{"compound": "rutile-type WO₂", "method": "GGA-PBE", "DOS within ~0.2 eV of EF [states/eV per atom]": 0.261}
{"compound": "NiPd₂Co₂", "space_group": "R3m", "method": "revTPSS", "DOS within ~0.2 eV of EF [states/eV per atom]": 1.109, "electron spin polarization in an energy window around EF [%]": -61.78, "maximum local spin moment [μ_B]": 1.814}
{"compound": "hexagonal WN", "space_group": "P6̄m2", "system": "+2% biaxial strain in the (0001) plane", "method": "GGA-PBE", "DOS within ~0.2 eV of EF [states/eV per atom]": 0.530, "Fermi velocity averaged over the Fermi surface [10⁵ m/s]": 6.755, "average in-plane stress (σxx + σyy)/2 (tensile > 0) [GPa]": 11.33}
{"compound": "SnFe₃", "space_group": "Fm3̄m", "method": "GGA-PBE", "DOS within ~0.2 eV of EF [states/eV per atom]": 0.888, "Fermi velocity averaged over the Fermi surface [10⁵ m/s]": 3.307, "electron spin polarization in an energy window around EF [%]": -43.94, "maximum local spin moment [μ_B]": 2.592, "observed": "SnFe3 (P63/mmc): ordered moment 2.27 μB (single crystal, for Fe, 2 K, SQUID saturation magnetisation per Fe)"}